Calculated properties

compound; space group; system; theory; remark; result; lab value
BaNi2As2; P-3m1; -; AM05; -; cell volume per atom 20 Å³ per atom; -
CsNaMg2As2; P4mm; -; DFT (PBEsol); -; CBM effective mass 0.13 m0; -
V2Ni; Fmmm; -; DFT (r2SCAN); -; lowest zone-centre optic mode frequency (negative when imaginary) 145.3 cm⁻¹; -
HgZn3S3Te; P3m1; -; DFT (r2SCAN); -; "mass per unit volume 5.589 g/cm^3; mean distance to the closest neighbouring atom 2.413 angstrom; a 3.978 angstrom; unit cell dimension c 13.46 angstrom; average Hg-site bond length (4 nearest neighbors) 2.695 angstrom"; -
Pd5In; Cmmm; -; DFT (r2SCAN); -; "mass per unit volume 11.49 g/cm^3; mean distance to the closest neighbouring atom 2.774 angstrom; a 3.949 angstrom; b 11.77 angstrom; unit cell dimension c 4.025 angstrom; average In-site bond length (12 nearest neighbors) 2.810 angstrom"; -
ZrF2; R3m; -; rVV10; -; Γ-point frequency of the computational cell's topmost phonon branch 441.7 cm⁻¹; -
Cs2MoOBr5; I4mm; -1.5% biaxial strain in the (001) plane; DFT (PBEsol); -; net spin moment 0.1 Bohr magnetons per atom; -
ZrPtNiZn; Imm2; -; PBEsol+DMFT; -; theoretical band gap 0.0 eV; -
SrCo2In2; I4/mmm; -; PET-OMat-S (machine-learned potential); without LO-TO splitting; highest Γ-point phonon frequency 265 cm⁻¹; -
RaAuSeF; P4/nmm; -1% biaxial strain in the (110) plane; hybrid DFT (HSE06); -; relative change in the (110) interplanar spacing 1.319 %; -
AuRhCu2; P4/mmm; -; HISS; doubtful: it relaxed to a cell whose proportions differ from the given one's by over 8%; "C13 160.7 GPa; C33 178.4 GPa; C44 104.7 GPa; Poisson's ratio (Voigt–Reuss–Hill average) 0.370; isotropic aggregate VP 4.222 km/s; transverse wave speed cT in a polycrystalline solid 1.917 km/s"; -
zircon ScVO4; -; -; vdW-DF2; -; cell volume per atom 13 Å³ per atom; volume = 11.79 Å³/atom (296 K, diffraction)
Ba2HfS2Te2; I4/mmm; -; hybrid DFT (HSE06); -; theoretical band gap 0.8 eV; -
Hf2SnS4Se2; P-3m1; +5.4% shear strain between [0001] and [1-100]; r²SCAN+D3(BJ)-ATM; -; "ΔE vs. the undeformed cell 1.348 meV atom⁻¹; shear component of the stress tensor 0.301 GPa"; -
KAgF2; R-3m; -; DFT (PBEsol); -; formation enthalpy -1.8 eV per atom; -
YSc5AlN7; R3m; -1% uniaxial strain along [1-100]; DFT (PBEsol); without LO-TO splitting; highest Γ-point phonon frequency 666 cm⁻¹; -